kesterite Ag$_{2}$ZnSiS$_{4}$ | PET-MAD-S 1.6 (machine-learned potential) | lowest optical phonon at the zone centre (negative if imaginary): 28.14 cm⁻¹
SrLu$_{2}$HfO$_{6}$ in R-3, +2% biaxial strain in the (0001) plane | DFT-HSE06 | strain normal to the (0001) plane: -1.014 %
LaPtSi$_{2}$ in Cmcm | DFT-PBEsol | formation energy: -1.10 eV/atom
Hf$_{3}$ZrNi$_{4}$Ga$_{2}$Sb$_{2}$ in C2, +1.2% uniaxial strain along [001] | DFT-HSE06 | lattice constant a: 8.459 Å | lattice constant b: 11.86 Å | lattice constant c: 6.026 Å | density: 9.738 g/cm³ | mean distance to the nearest neighbour: 2.550 Å | shortest distance from Sb to its first shell of neighbours: 2.567 Å
AlB2-type zirconium boride | DFT (LDA) | volume: 9.8 Å³/atom [lab value: volume = 10.18 Å³/atom (diffraction)]
WMoRuCo$_{5}$ in C2 | DFT-PBEsol | density of states within about 0.4 eV of the Fermi level: 0.898 states/eV per atom
UBiTe in P4/nmm, +3% biaxial strain in the (001) plane, other dimensions held | rVV10 | density of states within about 0.2 eV of the Fermi level: 1.484 states/eV per atom | spin polarisation near the Fermi level: 85.79 % | largest spin moment on one atom: 2.630 μB | energy relative to the unstrained cell: 24.73 meV/atom | mean in-plane stress, positive in tension: 3.859 GPa
NaLi$_{2}$AgI$_{4}$ in Ama2 | DFT-PBEsol | hole mass (harmonic mean over directions): 0.758 m_e | shear modulus (Hill average): 3.44 GPa | Young's modulus (Hill average): 9.67 GPa | highest zone-centre vibration of the computed cell: 311.1 cm⁻¹ | energy relative to the I-42m order: -0.885 meV/atom | Poisson's ratio (Hill average): 0.405
ZnTaNbSb$_{3}$ in I2$_{1}$2$_{1}$2$_{1}$ | DFT-PBEsol | calculated band gap: 0.00 eV
MgVO3 in Cmcm, +1.6% biaxial strain in the (100) plane | DFT-r2SCAN | electron effective mass: 2.31 m_e
Ga$_{6}$PSb$_{5}$ in Pmmm | DFT-HSE06 | density of states within about 0.4 eV of the Fermi level: 0.377 states/eV per atom
ZrTiIr$_{4}$Cu$_{2}$ in P4/mmm, -2% biaxial strain in the (100) plane | DFT-PBEsol | density of states within about 0.4 eV of the Fermi level: 0.710 states/eV per atom | energy relative to the unstrained cell: 13.69 meV/atom | mean in-plane stress, positive in tension: -7.675 GPa